Simulation summary

TaMoGa (I4mm) | DFT-r2SCAN | wavelength of the reflectance dip: 420 nm | reflectance R(λ_dip): 51 %
CsNiCl3-type CsCdBr3 | DFT-HSE06 | calculated smallest valence-to-conduction band separation at the same k-point: 4.12 eV | calculated E_gap with SO coupling: 3.98 eV | calculated E_g^dir (with SOC): 3.98 eV [measured: optical gap 4.1 eV (experimental value quoted from earlier work)]
CuCrO3 (P-1) | r²SCAN+U | Bader volume averaged over Cu sites: 9.1 Å3 | Bader volume averaged over Cr sites: 7.0 Å3 | Bader volume averaged over O sites: 11.4 Å3
Cu2SbTe2 (P63/mmc) | r²SCAN+rVV10 | shortest Cu–Te bond length: 2.63 angstrom | shortest Cu–Sb bond length: 2.72 angstrom
CaPd4Bi (F-43m) | DFT-r2SCAN | colour parameter L*: 81 | CIELAB a*: 5 | CIELAB b* (+ yellow, − blue): 8 | CIE 1976 a,b chroma: 9
Pd3In (Pm-3m) | DFT-r2SCAN | colour parameter L*: 85 | CIELAB a*: -1 | CIELAB b* (+ yellow, − blue): 7 | CIE 1976 a,b chroma: 7
Rb4Au7Sn2 (R-3m) | DFT-r2SCAN | Au 5d projected DOS at the Fermi level (states/eV per Au atom): 0.046 | Sn 5s projected DOS at the Fermi level (states/eV per Sn atom): 0.13 | Sn 5p projected DOS at the Fermi level (states/eV per Sn atom): 0.34
CrCo2Ni9 (P4/mmm) | DFT-r2SCAN | shortest Co–Ni bond length: 2.46 angstrom | shortest Cr–Ni bond length: 2.47 angstrom | minimum Ni–Ni interatomic distance: 2.47 angstrom